First-principles data

SCAN+rVV10 predicts that 2H-NbS2 [P6_3/mmc, No. 194] has an electronic density of states near the Fermi level (within about 0.4 eV) of 0.688 states/eV per atom.
PBEsol gives CdHgS2 [I-42d] a mean atomic volume of 25.0 Å³/atom.
PET-OMat-S (machine-learned potential) gives Mo substituting for V in V2W [Fd-3m] (1 in 16) a ΔE_sub of 0.56 eV.
HSE06 predicts that tetragonal ordered CdS0.4Se0.6(100) [I-4m2, No. 119] (film thickness 8.5 Å) has a calculated min. direct gap of 2.293 eV.
r2SCAN gives a silver dopant on a platinum site in L11 PtCu (1 of 16 replaced) an electronic density of states near the Fermi level (within about 0.4 eV) of 0.460 states/eV per atom.
r2SCAN gives a (001) film of Sc3Ir2Ga4 (about 14 Å thick (on the ordered crystal's own axes), with Zn for the outermost Ga) a work function Φ of 3.91 eV.
HSE06 predicts that trigonal Ti5MoC4Si2 [P3m1, No. 156] has an electronic density of states near the Fermi level (within about 0.4 eV) of 0.239 states/eV per atom.
PBEsol predicts that orthorhombic Zr3GaN [Cmcm, No. 63] has a B0 of 153 GPa.
HSE06 gives the (100) surface of Hf2NiSi2 [P4/mbm] (9.2 Å film) a calculated bandgap energy of 0.00 eV.
PBEsol gives calcite-type InBO3 [R-3c] a mean atomic volume of 10.5 Å³/atom. Experimentally, InBO3 (R-3c) has a volume of 10.36 Å³/atom (296 K, diffraction).
HSE06 gives triclinic In4SiGeS10 [P1, No. 1] an enthalpy of mixing ΔH_mix from the P1 end members In2GeS5 and In2SiS5 of 0.048 meV per atom.
PBEsol predicts that monoclinic La3GaAl4O12 [Cm, No. 8] has an electron effective mass of 0.51 m0.
r2SCAN predicts that a neutral sulfur vacancy in rhombohedral LaYPS [R3m, No. 160] (52-atom simulation cell) has an average nearest-neighbor outward relaxation at the defect site of 0.029 Å and a largest displacement of a host atom of 0.047 Å.
r2SCAN gives a bismuth dopant on a tin site (6-fold site) in rhombohedral AgIn3Sn2S8 [R3m, No. 160] (1 of 4 replaced) a ΔE_sub of -0.22 eV.
HSE06 predicts that tetragonal Ca4PdAg(101) [P4/mcc, No. 124] (film thickness 9.5 Å) has a calculated bandgap energy of 0.00 eV.
optB88-vdW predicts that orthorhombic ordered Hg0.6Zn0.4Te(100) [Imm2, No. 44] (film thickness 6.7 Å) has an IP of 5.14 eV.